Formula  Symmetry  System  Method  Remark  Volume [Å³/atom]  measured
OsPdBi  F-43m, #216  -  optB88-vdW  -  21  -
Mg2AlNbO6  Fm-3m, #225  -  HSE06  -  11  -
IrRhCdAl  F-43m, #216  -  rSCAN  -  15  -
Pt2ZrS3Se3  P3m1, #156  under 2 GPa  optPBE-vdW  -  21  -
Li2RaSiS4  I-42m, #121  -  optB86b-vdW  -  23  -
rhombohedral BaTiO3  R3m  at 4 GPa  PBEsol  -  12  BaTiO3 (R3m) at ambient pressure: volume = 12.85 Å³/atom (diffraction)
ordered Zn0.75Cd0.25S  Pm-3m, #221  -  PBEsol  -  17  -
ZrV2S4Se2  P-3m1, #164  -  LDA  doubtful  18  -
chalcopyrite silver thioaluminate  -  uniaxially strained by +2% along [001]  vdW-DF-C09  -  21  unstrained AgAlS2 (I-42d): volume = 20.80 Å³/atom (diffraction)
BaCuSn  Imm2, #44  -  PET-OMat-S (machine-learned potential)  -  28  -
tetragonal SrC2  I4/mmm  +1.2% biaxial strain in the (110) plane  vdW-DF-cx  -  19  unstrained SrC2 (I4/mmm): volume = 19.09 Å³/atom (diffraction)
C15 NbCo2  Fd-3m, #227  uniaxially strained by +3% along [111]  HSE12s  -  12  unstrained NbCo2 (Fd-3m): volume = 12.95 Å³/atom (diffraction)
BaLaAg2Sn2  P-3m1, #164  -  r2SCAN  -  29  -
Mg2CuAlSe4  I-42m, #121  -  AM05  -  24  -
CoNiCuAl3  P3m1  -  SevenNet-0 (machine-learned potential)  -  12  -
Ti2FeIr2PdAl2  P-4m2, #115  -  PBEsol  -  14  -
SrHfAu2  P4/mmm  -  r2SCAN  -  23  -
ordered Ga0.2Al0.8N  I-4, #82  under 10 GPa  rMS-RPBEl  -  10  -
W5Al  Cmmm, #65  -  EAM (force field)  -  16  -
ordered InSb0.75P0.25  Cm, #8  uniaxially strained by +2% along [001]  HISS  -  32  -
Ba2Ag  P-3m1  -  r2SCAN  -  53  -
PbGe4C  I-4m2  at 3 GPa  LDA  -  19  -
HfSi3C4  R3m, #160  -  GFN1-xTB (tight binding)  -  13  -
AcSBr  P4/nmm, #129  uniaxially strained by +1.2% along [001]  r2SCAN+SOC  -  32  -